DFT results

Calculations on ordered AlP$_{0.25}$As$_{0.75}$ (space group Pmm2) with revPBE yield a volume of 23 Å³ per atom. Calculations on Li2TaNbO6 (space group R-3) with SevenNet-0 (machine-learned potential) yield an elastic constant C44 of 93.69 GPa, a Poisson's ratio (Hill average) of 0.235, a longitudinal speed of sound in a polycrystal of 6.361 km/s, a transverse speed of sound in a polycrystal of 3.744 km/s and an elastic Debye temperature of 555.4 K. With WC, we obtain for MoNbNi$_6$ (space group P$\bar{6}$m2) a density of states within about 0.2 eV of the Fermi level of 0.705 states/eV per atom. With DFT (r2SCAN), we obtain for SnGa4Se7 (space group Pc) a shortest distance from Sn to its first shell of neighbours of 2.775 Å and a longest distance from Sn to its first shell of neighbours of 3.085 Å. Calculations on Cu3Au-type MnPt$_3$ (ISPIN = 1) with DFT-LDA yield a density of states within about 0.4 eV of the Fermi level of 1.816 states/eV per atom and an energy relative to the ferromagnetic start of 971.5 meV per Mn atom. With MACE-MPA-0 (machine-learned potential), we obtain for HfNb$_2$Si$_4$Zr (space group Pmm2) a formation energy of -0.4 eV per atom. With DFT (PBEsol), we obtain for AlBC$_2$In$_2$ (space group P$\bar{6}$m2) (2 GPa) a density of states within about 0.2 eV of the Fermi level of 0.314 states/eV per atom. With rigid-ion Morse (force field), we obtain for GeO$_8$Si$_2$Sn (space group P$\bar{1}$) a volume of 9 Å³ per atom. With PBE+D3(BJ), we obtain for InTe (space group P6$_3$/mmc) a bulk modulus of 23 GPa. Measurements on InTe (I4/mcm) find a bulk modulus of 28.7 GPa (high-pressure diffraction). With MACE-MPA-0 (machine-learned potential), we obtain for CSi9 (space group I-4m2) a shear modulus (Hill average) of 44.87 GPa, a Young's modulus (Hill average) of 115.2 GPa, an elastic constant C11 of 145.5 GPa, an elastic constant C12 of 30.70 GPa, an elastic constant C13 of 78.10 GPa and an elastic constant C33 of 145.6 GPa. With DFT (PBEsol), we obtain for BiAlAsSb (space group R3m) a lattice constant a of 4.076 Å, a lattice constant c of 20.66 Å, a density of 7.253 g/cm³ and a mean distance to the nearest neighbour of 2.865 Å. With PET-OMat-S (machine-learned potential), we obtain for ordered W$_{0.75}$Mo$_{0.25}$O$_3$ (space group Pmm2) (uniaxially strained by -1.5% along [001]) a volume of 14 Å³ per atom. Calculations on K2Sb2Al2O7 (space group P-3m1) with r2SCAN+D3(BJ)-ATM yield a static dielectric constant of 7. Calculations on ordered Hf$_{0.5}$Zr$_{0.5}$O$_2$ (space group Pmma) with DFT (PBEsol) yield a calculated smallest direct gap of 4.365 eV. Calculations on CdMg3S4 (space group P3m1) with WC yield a volume of 23 Å³ per atom. Calculations on L10 NiFe (space group P4/mmm) (at 9 GPa) with PET-OMat-S (machine-learned potential) yield a volume of 10 Å³ per atom. Measurements on NiFe (P4/mmm) at ambient pressure find a volume of 11.49 Å³/atom (diffraction). Calculations on AgCs$_2$I$_6$Sb (space group P4/mmm) (biaxially strained by +2.4% in the (100) plane) with WC (remark: doubtful) yield an energy relative to the unstrained cell of 5.630 meV/atom. With DFT (PBE), we obtain for ordered In$_{1.5}$Ga$_{0.5}$O$_3$ (space group R3) (biaxially strained by +1% in the (0001) plane) an energy relative to the unstrained cell of 2.295 meV/atom and a mean in-plane stress, positive in tension of 3.155 GPa. Calculations on 10H-SZn (uniaxially strained by -2.4% along [0001]) with DFT (PBE) yield a lattice constant a of 3.871 Å, a lattice constant c of 30.69 Å, a density of 4.063 g/cm³, a mean distance to the nearest neighbour of 2.335 Å, a shortest distance from Zn to its first shell of neighbours of 2.333 Å and a longest distance from Zn to its first shell of neighbours of 2.354 Å. In the lab, unstrained SZn (wurtzite 10H, P63mc) shows a = 3.824, c = 31.2 Å. In the lab, unstrained SZn (wurtzite, P63mc) shows a density of 4 g/cm³ (293 to 298 K). Calculations on Hf$_4$N$_7$Zr$_3$ (space group R$\bar{3}$m) with DFT (PBEsol) yield a volume of 12 Å³ per atom. Calculations on GeO$_7$SiY$_2$ (space group Cm) (biaxially strained by +0.5% in the (010) plane) with DFT (PBE) (remark: doubtful) yield a hole mass (harmonic mean over directions) of 2.977 m_e. With DFT (PBEsol), we obtain for BaHfO$_6$SrZr (space group P4/nmm) a volume of 14 Å³ per atom. Calculations on Ga$_3$STe$_2$ (space group P3m1) (P3m1 ordered phase, 33% dissimilar pairs) with WC (remark: doubtful: it includes the strain energy of another functional's geometry) yield an energy relative to the P-3m1 order with 33% unlike pairs of 0.072 meV/atom. Calculations on Cd$_2$MnRh (space group Fm$\bar{3}$m) (1.5 GPa) with DFT (PBE) yield a lattice constant a of 6.472 Å, a density of 9.375 g/cm³, a mean distance to the nearest neighbour of 2.803 Å, a shortest distance from Cd to its first shell of neighbours of 2.803 Å, a longest distance from Cd to its first shell of neighbours of 2.803 Å and a change in volume of -1.381 %. Calculations on L1₂-ordered AgPt$_3$ (uniaxially strained by -3% along [001]) with DFT (PBE) yield a density of states within about 0.2 eV of the Fermi level of 0.951 states/eV per atom, a mean Fermi velocity of 4.022 10⁵ m/s, an energy relative to the unstrained cell of 4.743 meV/atom and a uniaxial stress, positive in tension of -2.962 GPa. Calculations on ordered Ta$_{0.5}$Nb$_{0.5}$Ge (space group R$\bar{3}$m) with DFT-LDA yield a volume of 17 Å³ per atom. With MACE-MPA-0 (machine-learned potential), we obtain for NaCl-type MgTe (remark: without LO-TO splitting) a highest zone-center phonon frequency of 107 cm⁻¹. Experimentally, MgTe (phase not stated) has a zone-centre TO phonon of 235 cm⁻¹ (300 K, Raman spectroscopy). Calculations on ordered ZrGa$_{1.5}$Al$_{1.5}$ (space group I$\bar{4}$m2) (biaxially strained by -0.8% in the (001) plane) with DFT (PBEsol) yield a density of states within about 0.2 eV of the Fermi level of 0.243 states/eV per atom, an energy relative to the unstrained cell of 1.790 meV/atom and a mean in-plane stress, positive in tension of -2.097 GPa. With PW91, we obtain for ordered Na$_{0.5}$Li$_{0.5}$C (space group Imm2) a hole mass (harmonic mean over directions) of 2.101 m_e. Calculations on MoP (space group P6$_3$/mmc) with DFT (r2SCAN) yield a density of 7.297 g/cm³, a mean distance to the nearest neighbour of 2.450 Å, a lattice constant a of 3.237 Å, a lattice constant c of 12.73 Å and a mean distance from the P site to its 6 nearest neighbours of 2.455 Å. In the lab, MoP (P-6m2) shows a density of 7.34 g/cm³. Calculations on As$_2$In$_3$P (space group Imm2) with DFT (PBEsol) yield a lowest optical phonon at the zone centre (negative if imaginary) of 53.51 cm⁻¹. Calculations on Li$_2$MnO$_4$Zn (space group P$\bar{6}$m2) with PET-OMat-S (machine-learned potential) (remark: without LO-TO splitting) yield a highest zone-center phonon frequency of 574 cm⁻¹.